DFT results

LaH2F [No. 191], -1% [11-20] uniaxial strain by DFT (r2SCAN) => lowest Γ-point phonon frequency excluding acoustic modes (imaginary reported as negative) 58.95 1/cm, orientationally averaged electronic relative permittivity ε_r,∞ 3.566
omega-Ti, uniaxial strain ∥ [11-20]: +1%, transverse dimensions constant by DFT (LDA) => average DOS within approximately ±0.2 eV of the Fermi level 1.043 states/eV per atom, ⟨v_F⟩ 2.155 10⁵ m/s
beta-CuCl, ε_biax = +3% in the (0001) plane, all other strains zero by GFN1-xTB (tight binding) (remark: without LO-TO splitting) => highest phonon wavenumber at q = 0 (without LO–TO splitting) 236 1/cm; vs measured: unstrained CuCl (F-43m): highest zone-centre phonon = 166 cm⁻¹ (4.2 K, inelastic neutron scattering)
LuTaO4 [No. 4] by DFT-PBE => average volume per atom 11.8 Å^3/atom; vs measured: LuTaO4 (P2/c): volume = 11.92 Å³/atom (diffraction)
ordered ScIn0.5Ga0.5Se3 [No. 146], +2% equibiaxial strain in (0001) by GW (G₀W₀@PBE) => calculated E_gap 1.00 eV
rhombohedral perovskite BiAlO3 by CHGNet 0.3.0+D3(BJ) (machine-learned potential) => average volume per atom 11.0 Å^3/atom
ordered Zr0.25Ti0.75Si [No. 26], 40% unlike-species pairs, Pmc21 ordering by DFT-PBE (remark: doubtful: it includes the strain energy of another functional's geometry) => configurational energy (P21/m ordering taken as zero) -1.991 meV/atom
RuIrCo [No. 156], under an applied pressure of 12 GPa by DFT-PBE => average DOS within approximately ±0.4 eV of the Fermi level 1.154 states/eV per atom, largest local magnetic moment (spin contribution) 1.245 Bohr magnetons
W3TeO12 [No. 8], under an applied pressure of 5 GPa by HSE06@PBE => calculated smallest direct gap 2.946 eV
Gd5AgS8 [I-4] by PBE+U => magnetization M 0.50 μ_B/atom
HfNbN2 [P-6m2] by DFT-PBEsol => lattice constant a 3.024 Å, c-axis length 5.502 Å, calculated density 11.41 g/cm^3, average nearest-neighbor distance 2.209 Å
15R-SiC by DFT (r2SCAN) => calculated E_gap 2.33 eV; vs measured: band gap = 2.9 eV (15R, 300 K)
ordered Mg0.5Zn0.5O [No. 12], -1.2% [100] uniaxial strain by DFT-PBEsol => distance from O to its farthest first-shell neighbor 2.150 Å, average lateral strain 0.298 %
Ge7S2Se5 [C2/m] by PET-MAD-S 1.6 (machine-learned potential) => lowest Γ-point phonon frequency excluding acoustic modes (imaginary reported as negative) -105.5 1/cm
WSe2, 2D sheet by DFT-PBE => lattice constant a 3.318 Å, average nearest-neighbor distance 2.548 Å, z_max − z_min of the atomic positions 3.359 Å
CaFe2O4 [No. 63] by DFT-PBEsol => lattice constant a 3.057 Å, lattice parameter b 9.577 Å, c-axis length 9.732 Å, calculated density 5.030 g/cm^3, average nearest-neighbor distance 1.985 Å, d_min(O–first shell) 1.886 Å; vs measured: CaFe2O4 (Pnma): density = 4.68 g/cm³
cubic PbVO3, spin-restricted by DFT (r2SCAN) (remark: doubtful: it includes the strain energy of another functional's geometry) => energy relative to the ferromagnetically initialized configuration 122.2 meV per V atom
TaV3O8 [No. 38] by MACE-MPA-0 (machine-learned potential) (remark: without LO-TO splitting) => highest phonon wavenumber at q = 0 (without LO–TO splitting) 848 1/cm
NaInW2O8 [P2/c], P2/c order with 100% unlike pairs by DFT (LDA) => calculated E_gap 3.06 eV
AuCu3Sn4 [No. 12] by DFT-PBE => average DOS within approximately ±0.2 eV of the Fermi level 0.335 states/eV per atom
W2MoO9 [No. 65] by DFT-PBE => lattice constant a 5.416 Å, lattice parameter b 16.25 Å, c-axis length 3.829 Å, calculated density 5.989 g/cm^3, average nearest-neighbor distance 1.913 Å, d_min(W–first shell) 1.915 Å
AgAl7 [No. 187] by EAM (force field) => lowest Γ-point phonon frequency excluding acoustic modes (imaginary reported as negative) 32.60 1/cm
LiAuO [No. 70], -0.75% [100] uniaxial strain by optB88-vdW (remark: doubtful: it relaxed to a cell whose proportions differ from the given one's by over 8%) => energy relative to the unstrained structure 0.212 meV/atom, uniaxial tensile stress (negative in compression) -0.666 GPa
NiZrF6 [No. 225] by B3LYP => largest local magnetic moment (spin contribution) 1.805 Bohr magnetons